Simulation summary

DFT (PBE) predicts that lead indium niobate (Pb₂InNbO₆) in Amm2 has an εs of 30.8.
DFT-LDA gives Pb₃Ba in Pm3̄m (on the lattice of CaPb3) a calculated band-gap energy of 0.00 eV. As measured, unstrained Pb3Ba (R-3m) has a band gap of 0 eV (a metal, no gap).
HSEsol gives strontium metavanadate (SrV₂O₆) in Fm3̄m a calculated band-gap energy of 0.81 eV.
SevenNet-l3i5+D3(BJ) (machine-learned potential) predicts that ordered W₀.₇₅Mo₀.₂₅SSe in Cm has an average volume per atom of 18.5 A^3/atom.
DFT-LDA gives ordered Sn₀.₅Si₀.₂₅Ge₀.₂₅O₂ in Cmmm (at 2 GPa) an effective mass of electrons of 0.23 mₑ.
DFT (PBE) gives NiCoFeMn in P2/m (-1.5% biaxial strain in the (001) plane) a longest Mn–X distance (X = first-shell neighbor) of 2.502 Å and a strain along the (001) plane normal of 0.349 %.
BKS (force field) predicts that orthorhombic tridymite (silica) in C222₁ (+0.8% uniaxial strain along [100]) has an average volume per atom of 15.0 A^3/atom. When unstrained SiO2 (C2221) is measured, the volume is 15.08 Å³/atom (diffraction).
GFN1-xTB (tight binding) gives Sn₂Ge₅C in R3m an average volume per atom of 22.6 A^3/atom.